First-principles data

| compound | space group | observed | theory | result |
|---|---|---|---|---|
| AgF6Ge | C2/m | - | HSE06 | maximum absolute site-projected moment within Ag spheres 0.67 Bohr magnetons |
| Ba2Mg4Ga3Al | P-4m2 | - | r2SCAN | number of electrons in occupied 5p states per Ba atom 6.0; band center ε_5p − E_F of occupied Ba states -13.49 eV; number of electrons in occupied 4s states per Ga atom 1.6; band center ε_4s − E_F of occupied Ga states -5.82 eV; number of electrons in occupied 4p states per Ga atom 3.3; band center ε_4p − E_F of occupied Ga states -1.38 eV |
| tellurium(IV) oxide | Ima2 | TeO2 (P41212): transverse speed of sound = 0.617 km/s (slow shear wave); TeO2 (P43212): mean speed of sound = 1.907 km/s (single crystal, 303 K); TeO2 (amorphous): Debye temperature = 249 K (298 K, from elastic constants, sound velocity); TeO2 (tetragonal, P41212): longitudinal speed of sound = 3.472 km/s (293 K, Hill average from single-crystal constants, ultrasonic pulse) | r2SCAN | Pugh's ratio B/G 1.42; longitudinal sound velocity v_L 3.55 km/s; shear-wave speed c_s 2.14 km/s; Debye-averaged speed of sound 2.37 km/s; Debye characteristic temperature 275 K; glass limit of κ_lat 0.66 W/mK |
| BaPt9Sr2 | R-3m | - | r2SCAN | mean Bader basin volume V_Bader of Ba 22.0 Å3; mean Bader basin volume V_Bader of Sr 16.6 Å3; mean Bader basin volume V_Bader of Pt 20.0 Å3 |
| ordered Cu3Ga0.75Al0.25 | P4/mmm | - | r2SCAN | first-neighbor distance r(Cu–Al) 2.57 Å; shortest Cu–Cu distance 2.57 Å; first-neighbor distance r(Cu–Ga) 2.58 Å |
| As2SZr6 | C2/m | - | r2SCAN | elastic stiffness constant C11 140 GPa; elastic stiffness constant C12 119 GPa; elastic stiffness constant C13 94.4 GPa; elastic stiffness constant C22 201 GPa; elastic stiffness constant C23 90.0 GPa; elastic stiffness constant C33 225 GPa |
| Nb2PtS4Se2 | C2/m | - | r2SCAN+rVV10 | first-neighbor distance r(Pt–S) 2.32 Å; first-neighbor distance r(Pt–Se) 2.45 Å; first-neighbor distance r(Nb–S) 2.48 Å |
| Al7Au2La3 | R-3m | - | r2SCAN | number of electrons in occupied 3p states per Al atom 2.2; band center ε_3p − E_F of occupied Al states -3.07 eV |
| GdO2SY | P3m1 | - | r2SCAN | average volume per atom 17 Å³ per atom |
| K2NaP | P63/mmc | - | r2SCAN+rVV10 | Na quadrupolar coupling magnitude 5.40 MHz; highest pure quadrupole resonance frequency of sodium 2.70 MHz; electric field gradient V_zz at P 0.159 ×10²¹ V/m²; η_Q(P) 0.00 |
| IrRhVW | I-4m2 | - | r2SCAN | elastic shear modulus 147 GPa; elastic modulus (E) 380 GPa; Poisson's ratio 0.29; crystallographic density D_x 15.6 g cm⁻³; hydrostatic bulk modulus 308 GPa; A_U 1.1 |
| MgTi | P4/nmm | - | r2SCAN | wavelength of the dip in R(λ) 480 nm; reflectance at the dip minimum 62 % |